Calculated properties

Formula & Symmetry & System & Functional & Result & experiment \\
\hline
Mo1 Re2 S4 & P-1 & - & r2SCAN meta-GGA & total magnetic moment per atom 0.00 μB/atom & - \\
As2 Hg1 Sr2 & Ibam & - & r2SCAN meta-GGA & volume per atom 29.4 Å3/atom & - \\
F6 K2 Pt1 & P-3m1 & - & GGA-PBE & total magnetic moment per atom 0.00 μB/atom & - \\
Gd2 Pt2 Zr1 & R-3 & - & r2SCAN meta-GGA & formation energy -1.01 eV atom⁻¹ & - \\
Ba1 Li2 O7 Ta2 & I4/mmm & - & r2SCAN meta-GGA & total magnetic moment per atom 0.00 μB/atom & - \\
Co2 Lu1 Si6 Zr1 & Amm2 & - & r2SCAN meta-GGA & formation energy -0.60 eV atom⁻¹ & - \\
Cl1 Cs1 Hg1 & P6$_{3}$/mmc & - & HSE06 hybrid DFT & computed band gap E$_{g}$ 2.71 eV & - \\
F6 Hg2 Sr1 & P-6 & - & HSE06 hybrid DFT & computed band gap E$_{g}$ 3.99 eV & - \\
Ba1 Mn2 P4 Sr1 & Amm2 & - & r2SCAN meta-GGA & volume per atom 22.7 Å3/atom & - \\
Heusler Co$_{2}$NbAl & Fm-3m & - & DFT-LDA & largest local moment 0.84 μB; saturation magnetisation μ_0M_s 0.41 T; spin polarization ratio at the Fermi energy (absolute value) 3 %; magnetic energy difference ΔE = E$_{other}$ − E$_{FM}$ (lowest-energy other order) 27 meV per magnetic atom & ordered moment 0.67 μB (for Co), saturation moment per atom 0.338 μB (L2_1) \\
Ir1 Os2 U2 & Cmcm & - & r2SCAN meta-GGA & formation energy -0.20 eV atom⁻¹ & - \\
Sr4Fe2Te4I5 & I4/m & - & r2SCAN+rVV10 & mass per unit volume 5.06 g cm⁻³; formation energy ΔE$_{cp}$ relative to the most competing phases 75 meV/atom; energy of cohesion 3.66 eV atom⁻¹ & - \\
Ir1 Mn1 Si2 Zr2 & Pmc2$_{1}$ & - & r2SCAN meta-GGA & computed band gap E$_{g}$ 0.00 eV & - \\
Be6B2O9 & C2 & - & r2SCAN meta-GGA & volume per atom 6.9 Å3/atom & - \\
Pa1 U1 Zn2 & F-43m & - & GGA-PBE & volume per atom 20.3 Å3/atom & - \\
Mn1 O1 & Pm & - & r2SCAN+U & mass per unit volume 4.56 g cm⁻³; formation energy ΔE$_{cp}$ relative to the most competing phases 85 meV/atom & Mn1 O1 (Fm-3m): density 5.39 g/cm³ (single crystal, 298 K) \\
As1 H2 K1 O4 & Fdd2 & - & r2SCAN meta-GGA & formation energy -1.47 eV atom⁻¹ & As1 H2 K1 O4 (I-42d): formation enthalpy -271.2 kcal/mol (298 K) \\
Be6 Ni16 Ta7 & Fm-3m & - & r2SCAN meta-GGA & formation energy -0.33 eV atom⁻¹ & - \\
La1 O4 Ti1 Tl1 & P4/nmm & - & r2SCAN meta-GGA & formation energy -2.92 eV atom⁻¹ & - \\
Cs2 Mg1 Mn2 Te4 & P4$_{2}$/nnm & - & r2SCAN meta-GGA & mass per unit volume 4.60 g cm⁻³; formation energy ΔE$_{cp}$ relative to the most competing phases 34 meV/atom; energy of cohesion 3.09 eV atom⁻¹ & - \\
Al1 Pt1 Zr1 & P-62m & - & r2SCAN meta-GGA & computed band gap E$_{g}$ 0.00 eV & - \\
F7 K2 W1 & P2$_{1}$ & element: K & r2SCAN+U & magnitude of ΔV per incorporated K atom 5.6 Å³; V$_{avg}$ for K intercalation 3.10 V; specific capacity Q at full K insertion 62 mAh/g & - \\
ordered AuI$_{0.5}$Br$_{0.5}$ & R3 & - & optB86b-vdW & computed band gap E$_{g}$ 2.09 eV & - \\
Ir1 Si1 Y1 & P2$_{1}$3 & - & GGA-PBE & mass per unit volume 8.45 g cm⁻³; formation energy ΔE$_{cp}$ relative to the most competing phases 85 meV/atom; energy of cohesion 6.34 eV atom⁻¹; electronic density of states at the Fermi level N(E$_{F}$) 0.26 per eV per atom & - \\